Simulation summary

* Er4Mg7Ge6 (space group C2/m): r²SCAN (remark: 4f levels left out) calculated band gap 0.0 eV
* MnCo5Pt4 (space group C2): r²SCAN density 14.25 g/cm³, energy above competing phases 60 meV/atom, cohesive energy 5.16 eV/atom, states at Fermi level 0.53 per eV per atom
* N5 Pa4 Te3 (space group I4/mmm): r²SCAN volume 20 Å³/atom
* Ba2N (space group Fd-3m): r²SCAN+rVV10 magnetic moment 0.0 μB/atom
* La23 O47 S1 Tc1 (space group Pm): r²SCAN (remark: the magnetic order is undecided) magnetic moment 0.1 μB/atom
* ordered SnSe0.75S1.25 (space group Cm): HSE calculated band gap 1.3 eV [observed: SnSe0.75S1.25 (alloy, P-3m1): optical gap = 1.71 eV (300 K, piezoreflectance)]
* Al2 Ba1 O4 (space group P63/mcm): r²SCAN formation energy -3.3 eV/atom [observed: Al2 Ba1 O4 (P63): formation enthalpy = -2324 kJ/mol (298 K, Kubaschewski's thermochemical tables)]
* Al3 Co9 Ti4 (space group I4/mmm): r²SCAN shear modulus 110 GPa, Young's modulus 272 GPa